Calculated properties

DFT (LDA) gives tetragonal UNI (P4/nmm) a maximum local spin moment of 1.746 μB.
EAM (force field) predicts that Ti7W5 (Cmmm) (-3% biaxial strain in the (001) plane) has a volume of 16 Å3/atom.
rev-vdW-DF2 predicts that TiNAt (Pmmn) has a volume of 22 Å3/atom.
DFT-PBEsol predicts that tetragonal MnLi2GeSe4 (I-42m) (uud state) has a mean NN distance of 2.423 Å.
BEEF-vdW gives cubic TaCs2Br6 (Fm-3m) a Voigt-Reuss-Hill Poisson ratio ν_VRH of 0.284, a polycrystalline longitudinal sound velocity of 1.922 km/s, a polycrystalline shear wave velocity of 1.056 km/s and a Debye temperature (elastic) of 103.2 K.
rVV10 gives monoclinic C5H8F4N2O (C2/c) (+0.75% isotropic strain within the (001) plane) (remark: doubtful) an electron band mass of 3.03 m0.
MGGAC predicts that trigonal MoZrSnSe6 (P3m1) has a DOS within ~0.2 eV of EF of 0.236 states/eV per atom.
PET-OMat-S (machine-learned potential) predicts that rhombohedral Ga6InN7 (R3m) has a G_VRH of 94.63 GPa, a VRH Young's modulus of 235.9 GPa, an elastic stiffness constant C11 of 301.3 GPa, an elastic stiffness constant C12 of 87.79 GPa, an elastic stiffness constant C13 of 68.69 GPa and an elastic stiffness constant C33 of 343.8 GPa.
r²SCAN+rVV10 predicts that KBiN2 (Fd-3m) has a DOS within ~0.2 eV of EF of 0.724 states/eV per atom.
DFT-PBEsol predicts that trigonal Al5InP3Sb3 (P3m1) ((0001) in-plane biaxial strain of +1.6%, no out-of-plane cell relaxation) has a calculated band-gap energy of 0.0 eV.
PBEsol+D3(BJ) gives SeS (P1) (+2% biaxial strain in the (001) plane) a calculated Eg^dir of 1.999 eV.
rVV10 gives trigonal Mo3VS7Se (P3m1) (in the NbMo3S7Se lattice) a DOS within ~0.4 eV of EF of 0.147 states/eV per atom, an electron spin polarization in an energy window around EF of -38.94 %, a G_VRH of 29.78 GPa, a VRH Young's modulus of 73.89 GPa, an elastic stiffness constant C11 of 174.3 GPa and an elastic stiffness constant C12 of 47.45 GPa.
DFT-PBEsol gives Mg2PN3 (Cmc21) (+0.75% uniaxial strain along [001]) a median optical excitation energy of 8.762 eV, a strain energy Es of 0.241 meV atom⁻¹ and a σ (uniaxial, tension positive) of 1.064 GPa.
rVV10 predicts that AuGaF5 (P4/n) (remark: doubtful: differences from other cells or methods may come from unequal k-meshes, smearings or other settings) has a DOS within ~0.4 eV of EF of 0.254 states/eV per atom.
PET-OMAD-S (machine-learned potential) gives tetragonal Au3Sr4Sb (I4/mmm) (-1% isotropic strain within the (001) plane) a volume of 28 Å3/atom.
DFT-PBEsol gives tetragonal ordered GaP0.5As0.5 (P-4m2) (remark: without LO-TO splitting) a highest phonon wavenumber at q = 0 (without LO–TO splitting) of 358 1/cm.
PBE0-1/3 gives In3AlGaPAs4 (C2) (-4.5% biaxial strain in the (100) plane) a calculated Eg^dir of 2.226 eV.
DFT-PBEsol gives In2Al5P4As3 (R3m) a calculated Eg^dir of 1.083 eV.
Tersoff (force field) predicts that 15R-SiC (R3m) has a volume of 10 Å3/atom. When SiC (P3m1) is measured, the volume is 10.34 Å³/atom (diffraction).
rev-vdW-DF2 predicts that orthorhombic ordered CdSe0.5Te0.5 (Amm2) (remark: doubtful: two programs disagree under rev-vdW-DF2) has a volume of 28 Å3/atom.
DFT-HSE06 predicts that orthorhombic VLaSrO4 (Cmcm) (remark: doubtful: it includes the strain energy of another functional's geometry) has a ΔHf of -3.1 eV atom⁻¹.
SevenNet-l3i5 (machine-learned potential) gives hexagonal PdZrMg (P-62m) a G_VRH of 11.58 GPa, a VRH Young's modulus of 33.48 GPa, an elastic stiffness constant C11 of 111.9 GPa, an elastic stiffness constant C12 of 93.00 GPa, an elastic stiffness constant C13 of 103.1 GPa and an elastic stiffness constant C33 of 108.8 GPa.
DFT (LDA) predicts that LiVPtZn (F-43m) (on the lattice of LiNbPtZn) has a bulk modulus B0 of 111 GPa.
MACE-MPA-0 (machine-learned potential) gives trigonal InNbHfC (P-3m1) a volume of 17 Å3/atom.